DFT results

## MgCuTeF [P4/nmm]
HISS+SOC results
volume per atom: 16.8 Å³/atom

## Hf2N2AtBr [C2/c]
PET-MAD-S 1.6+D3(BJ) (machine-learned potential) results
volume per atom: 23.5 Å³/atom

## In5NP2As2 [R3m], -2.4% biaxial strain in the (0001) plane
r2SCAN50 results
volume per atom: 22.9 Å³/atom

## ordered Mg0.5Zn0.5S0.25Te0.5Se0.25 [Pm]
PBEsol+D3(BJ) results
volume per atom: 26.1 Å³/atom

## Sn9Si [R3m], +3% biaxial strain in the (0001) plane
HSE results
volume per atom: 35.1 Å³/atom

## Ga2Se2S [Cm], -1.5% isotropic strain within the (100) plane
HSE06+D3(BJ) results
volume per atom: 20.8 Å³/atom

## AsSCl [P21/m]
PBEsol+D3 results
volume per atom: 22.0 Å³/atom

## Nb [Cccm]
r²SCAN results
volume per atom: 18.5 Å³/atom
expt.: Nb (Im-3m): volume = 18.07 Å³/atom (diffraction)

## ordered W1.5Mo0.5AlC [P3m1]
r²SCAN results
volume per atom: 13.2 Å³/atom

## sodium hafnium oxide (Na2Hf2O5) [C2/m]
MACE-MPA-0 (machine-learned potential) results
volume per atom: 16.7 Å³/atom

## vanadium molybdenum tantalum oxide (VMoTaO6) [P42nm]
GGA-PBEsol results
remark: not the ground state
volume per atom: 11.0 Å³/atom

## ordered Cs0.25Rb0.5Na0.25F [Imm2]
GGA-PBEsol results
volume per atom: 21.4 Å³/atom

## ordered In0.8Al0.2P0.2As0.8 [Imm2], external pressure of 1.5 GPa
HSE results
volume per atom: 26.1 Å³/atom

## ordered GaMo0.5W0.5O4F [P-4m2]
HSE results
volume per atom: 13.2 Å³/atom

## Ca-Mg-Au-Ga compound CaMgAu2Ga [I-4m2]
PBEsol+D3 results
volume per atom: 20.3 Å³/atom

## magnesium nickel phosphide (MgNiP) [P4/nmm]
optB86b-vdW results
volume per atom: 14.1 Å³/atom